{"formula": "SiIrGe", "sg": "P63/mmc", "xc": "PET-MAD-S 1.6 (machine-learned potential)", "remark": "without LO-TO splitting", "highest zone-center phonon [cm-1]": 283}
{"formula": "wurtzite AlSb", "sg": "P63mc", "case": "+2% biaxial strain in the (10-10) plane", "observed": "AlSb (F-43m): smallest direct gap = 2.22 eV (single crystal, 300 K, p-type, electroreflectance)", "xc": "HSE06@PBE", "computed smallest direct gap [eV]": 1.434}
{"formula": "Cd3HgSTe3", "sg": "Pm", "case": "-0.5% biaxial strain in the (100) plane", "xc": "revPBE+D3(BJ)", "computed band gap [eV]": 0.00}
{"formula": "GeSnO4", "sg": "Cmmm", "xc": "PW91", "bulk modulus [GPa]": 198}
{"formula": "FeMgO2", "sg": "R-3m", "case": "under biaxial strain of -1.6% in the (0001) plane", "xc": "PET-OMat-S (machine-learned potential)", "energy relative to the unstrained cell [meV/atom]": 4.667, "mean in-plane stress, positive in tension [GPa]": -4.677}
{"formula": "bismuth antimonate", "sg": "P-4m2", "case": "at 5 GPa", "xc": "revTPSS", "density of states within about 0.2 eV of the Fermi level [states/eV per atom]": 0.162}
{"formula": "Co2Ni2SiGe", "sg": "P3m1", "xc": "PET-OMat-S (machine-learned potential)", "shear modulus (Hill average) [GPa]": 44.68, "Young's modulus (Hill average) [GPa]": 124.7, "elastic constant C11 [GPa]": 311.6, "elastic constant C12 [GPa]": 216.1, "elastic constant C13 [GPa]": 102.3, "elastic constant C33 [GPa]": 334.0}
{"formula": "FeLa2SiO6", "sg": "P4/mmm", "xc": "MACE-MPA-0 (machine-learned potential)", "shear modulus (Hill average) [GPa]": 62.42, "Young's modulus (Hill average) [GPa]": 167.0, "elastic constant C11 [GPa]": 271.3, "elastic constant C12 [GPa]": 120.6, "elastic constant C13 [GPa]": 121.8, "elastic constant C33 [GPa]": 274.5}
{"formula": "tetragonal PbTiO3", "sg": "P4mm", "case": "-1.2% uniaxial strain along [100]", "xc": "GW (G0W0@PBE)", "computed band gap [eV]": 3.58}
{"formula": "NiCoGeSi", "sg": "Pmn21", "xc": "DFT (PBEsol)", "volume [Å³/atom]": 12.2}
{"formula": "Au2P3", "sg": "C2/m", "case": "at 6 GPa", "xc": "HSEsol", "computed band gap [eV]": 0.00}
{"formula": "HfWN2", "sg": "P-6m2", "case": "-3% uniaxial strain along [1-100]", "xc": "DFT (r2SCAN)", "density of states within about 0.2 eV of the Fermi level [states/eV per atom]": 0.338, "energy relative to the unstrained cell [meV/atom]": 8.418, "uniaxial stress, positive in tension [GPa]": -7.790}
{"formula": "WHfLi2O6", "sg": "C2", "case": "-1.6% [001] uniaxial strain", "xc": "HSE06@PBE", "computed band gap [eV]": 5.20}
{"formula": "BiSbS3", "case": "2D sheet", "xc": "PET-OMat-S (machine-learned potential)", "formation energy [eV/atom]": -0.29}
{"formula": "NbVS4", "case": "2D sheet, +2% in-plane biaxial strain", "xc": "optB86b-vdW", "magnetic moment [μB/atom]": 0.22}
{"formula": "LuO2", "sg": "P4/nmm", "xc": "DFT (r2SCAN)", "density of states within about 0.2 eV of the Fermi level [states/eV per atom]": 0.310}
{"formula": "WTiHf2Si4", "sg": "Pmmm", "case": "at 12 GPa", "xc": "RPBE", "density of states within about 0.2 eV of the Fermi level [states/eV per atom]": 0.509}
{"formula": "BaCaTi2O6", "sg": "I-42m", "case": "+2.4% biaxial strain in the (100) plane", "xc": "HSE03", "computed band gap [eV]": 3.20}
{"formula": "SnSi4C5", "sg": "I-4", "xc": "SevenNet-l3i5 (machine-learned potential)", "shear modulus (Hill average) [GPa]": 123.0, "Young's modulus (Hill average) [GPa]": 303.6, "elastic constant C11 [GPa]": 321.5, "elastic constant C12 [GPa]": 104.6, "elastic constant C13 [GPa]": 143.0, "elastic constant C33 [GPa]": 287.4}
{"formula": "C14 Laves phase Mg2Yb", "case": "fixed CaMg2 cell", "xc": "DFT (r2SCAN)", "density of states within about 0.4 eV of the Fermi level [states/eV per atom]": 0.617}
{"formula": "rutile-type chromium(IV) oxide", "case": "initially in the rutile phase", "xc": "DFT (PBE)", "density of states within about 0.2 eV of the Fermi level [states/eV per atom]": 0.240, "spin polarisation near the Fermi level [%]": 100, "largest spin moment on one atom [μB]": 2.029}
{"formula": "β-Cu2P2O7", "sg": "C2/m", "observed": "volume = 10.91 Å³/atom (diffraction)", "xc": "DFT (PBE)", "volume [Å³/atom]": 11.7}
{"formula": "Hf4S3Se3Te2", "sg": "Pm", "xc": "TPSS", "density of states within about 0.4 eV of the Fermi level [states/eV per atom]": 0.159}
{"formula": "Ti3HfSi3Ge", "sg": "Pm", "case": "+2% [001] uniaxial strain", "xc": "revPBE", "density of states within about 0.2 eV of the Fermi level [states/eV per atom]": 0.328}
{"formula": "YSc6InN8", "sg": "Cmmm", "case": "+4.5% biaxial strain in the (001) plane", "xc": "hybrid DFT (HSE06)", "computed band gap [eV]": 1.33}
{"formula": "Y166", "sg": "P6/mmm", "case": "+1.2% [0001] uniaxial strain", "xc": "SevenNet-l3i5 (machine-learned potential)", "energy relative to the unstrained cell [meV/atom]": 1.513, "uniaxial stress, positive in tension [GPa]": 2.214}
{"formula": "barium titanium oxide", "sg": "Amm2", "case": "under biaxial strain of -1.2% in the (001) plane", "observed": "BaTiO3 (P4mm): band gap = 3.3 eV (n-type)", "xc": "PBE0", "computed band gap [eV]": 4.29}
{"formula": "TaFeTe4", "sg": "P-6m2", "observed": "TaFeTe4 (α, C2/m): density = 8.427 g/cm³ (single crystal, 85 K, single-crystal X-ray diffraction)", "xc": "rev-vdW-DF2", "density [g/cm³]": 8.230, "mean distance to the nearest neighbour [Å]": 2.706, "lattice constant a [Å]": 3.631, "lattice constant c [Å]": 13.21, "mean distance from the Te site to its 3 nearest neighbours [Å]": 2.706}
{"formula": "PtTiSi", "sg": "Pnma", "case": "fixed TiCoSi cell", "xc": "DFT (PBEsol)", "density of states within about 0.4 eV of the Fermi level [states/eV per atom]": 0.364}
{"formula": "WZn3N4", "sg": "Pmc21", "xc": "GLLB-SC", "electron effective mass [m_e]": 0.94}
{"formula": "4H-carborundum", "case": "under biaxial strain of +1.5% in the (0001) plane", "xc": "DFT (PBE)", "lowest optical phonon at the zone centre (negative if imaginary) [cm⁻¹]": 190.8}
{"formula": "ZrHf3O8", "sg": "P-4m2", "case": "under uniaxial strain of +1.5% in the [100] direction, other dimensions fixed", "xc": "DFT (PBE)", "remark": "doubtful: the differences between the cells may be largely numerical noise or rounding", "electron effective mass [m_e]": 1.03}